PBE+D3(BJ) gives the point defect V_{I}⁰ (next to 3 Sn) in rhombohedral PbSnBr2I2 in R3m (24-atom simulation cell) (remark: doubtful: the moment doesn't fit the electron count, so bands are partly filled on this k-mesh) a total spin magnetic moment of the cell of 0.778 μB and a largest on-site spin moment of 0.078 μB.
LDA predicts that tetragonal Co2Sb(100) in P4/nmm (film thickness 5.6 Å) has a vacuum work function of 4.57 eV.
When Fe0.333Co0.333Ni0.333 (alloy, Fm-3m) is measured, the saturation moment per atom is 1.702 μB (5 K, SQUID magnetometry). PBEsol predicts that FeCoNi in P3m1 has a net magnetic moment μ of 1.53 μB/atom.
PW91 predicts that C49 TiSi2 has a density of states within about 0.2 eV of the Fermi energy of 0.265 states/eV per atom.
HSE06@PBE gives tetragonal ordered Sn0.5Si0.5O2(100) in P-42_1m (film thickness 6.7 Å) an E_vac − E_VBM of 9.05 eV.
MACE-MPA-0 (machine-learned potential) gives the point defect Si_{Se}⁰ in tetragonal HgZnSiSe4 in I-4 (vs. pure elements, 35 atoms/cell) a defect formation enthalpy ΔH_f of 2.28 eV.
rVV10 gives TiMoN2 in P-3m1 (remark: doubtful: it includes the strain energy of another functional's geometry) a formation energy per atom of -0.97 eV atom⁻¹.
PBE gives the point defect V_{Si}⁰ (site 3 of 4) in triclinic ordered Si0.5Ge0.5 in P1 (32-atom supercell, Ge-rich conditions) a defect formation enthalpy ΔH_f of 2.05 eV.
PBEsol predicts that the (11-20) surface of In2NP in R3m (5.7 Å film) has a conduction band minimum below the vacuum level of 4.60 eV.
revTPSS predicts that rhombohedral ordered Si0.5Sn0.5(0001) in R-3m (d_slab = 20.6 Å, hydrogen termination) has a conduction band minimum below the vacuum level of 4.03 eV.
PET-OMAD-S (machine-learned potential) predicts that tetragonal LuNbO4(110) in I4_1/amd (film thickness 7.6 Å) has a γ_surf of 0.43 J/m2.
LDA predicts that the (110) surface of cubic BAs in F-43m (20.4 Å film) has a conduction band minimum below the vacuum level of 4.87 eV.
PBE+D3 gives rhombohedral ordered AlP0.5As0.5(11-20) in R3m (film thickness 5.9 Å) (remark: doubtful: it includes the strain energy of another functional's geometry) a γ_surf of 1.05 J/m2.
PBE gives monoclinic ordered W0.5Mo0.5O3 in Pm (remark: doubtful: it includes the strain energy of another functional's geometry) a formation energy per atom of -1.99 eV atom⁻¹.
PBE+D3(BJ) predicts that the point defect Sb_{Sn} (site 3 of 3) in trigonal Sn3S2Se4 in P3m1 (site fraction 1/12) has a substitutional energy of 0.72 eV.
HSE06@PBE gives the (11-20) surface of ferroelectric LiTaO3 in R3c (10.4 Å film) an E_vac − E_VBM of 7.85 eV.
PBE gives monoclinic Ba2LaTaO6(010) in C2/m (film thickness 9.2 Å) a conduction band minimum below the vacuum level of 2.97 eV.
MACE-MPA-0 (machine-learned potential) gives rhombohedral Si5CGe4 in R3m an elastic stiffness constant C44 of 35.20 GPa, a Poisson's ratio (Hill) of 0.294, a Vickers hardness (empirical model) of 5.692 GPa, a polycrystalline longitudinal sound velocity of 5.864 km s⁻¹, a polycrystalline shear wave velocity of 3.166 km s⁻¹ and a θ_D from elastic constants of 390.5 K.
vdW-DF-cx gives tetragonal MgPbO2(100) in P4/nmm (film thickness 4.8 Å) a vacuum work function of 4.27 eV.
HSE06 gives a neutral P vacancy in α-Sr3P2O8 in R-3m (52-atom cell) a theoretical widest band gap in the vicinity of the Fermi level of 3.056 eV, a theoretical ε(lowest unoccupied) − ε(highest occupied) of 3.056 eV, a total spin magnetic moment of the cell of 1 μB and a largest on-site spin moment of 0.255 μB.
PBE+D3(BJ) predicts that an isolated sheet of 4H-NbSe2 in P-6m2 (2-layer stack) (remark: doubtful: differences from other cells or methods may come from unequal k-meshes, smearings or other settings) has a cleaving energy of 0.62 J/m2.
PBEsol predicts that an isolated sheet of GeP has a conduction band minimum below the vacuum level of 3.94 eV.
PBEsol gives trigonal In2GaSbAs2(11-20) in P3m1 (film thickness 6.5 Å) a conduction band minimum below the vacuum level of 4.60 eV.
HSE06 gives orthorhombic Sc2InN3(010) in Immm (film thickness 4.6 Å) a theoretical E_gap of 2.54 eV.
PBEsol predicts that orthorhombic FeCoAs2(010) in Pmn2_1 (film thickness 10.4 Å) (remark: doubtful) has a γ_surf of 2.48 J/m2.
r2SCAN gives a (100) surface slab of ordered Mg0.8Zn0.2O (film thickness ~13 Å, {211}-oriented with respect to the parent cubic axes, Sn in place of the outermost Mg) a theoretical lowest direct bandgap of 1.377 eV.
PBEsol predicts that monoclinic TaNbO5(010) in Cm (film thickness 9.6 Å) has an average nearest-neighbour interatomic distance of 1.883 angstrom, a slab thickness between the outermost nuclei of 8.607 angstrom and a closest atom–atom distance of 1.790 angstrom.
optB88-vdW gives the point defect Al_{Ni}⁰ in monoclinic Ni2Al5 in C2/m (28-atom supercell, Ni-rich conditions) (remark: doubtful: it includes the strain energy of another functional's geometry) a defect formation enthalpy ΔH_f of 2.26 eV.
In the lab, CdSe (F-43m) shows a band gap of 1.7 eV (zincblende, 300 K). HSE06 predicts that zinc-blende CdSe in F-43m has a theoretical E_gap of 1.42 eV.
rev-vdW-DF2 predicts that monoclinic Nb3MoS3Se2Te3 in Pm has a mean atomic volume of 23.0 A^3/atom.
PBEsol gives Zr2Co2BiSb in P-4m2 a hole effective mass (harmonic mean over directions) of 1.254 m_e and a ΔH_mix relative to ZrCoBi (F-43m) and ZrCoSb (F-43m) of 2.977 meV per atom.
LDA gives pyrite-type CuS2(001) (film thickness 5.7 Å) a γ_surf of 0.49 J/m2.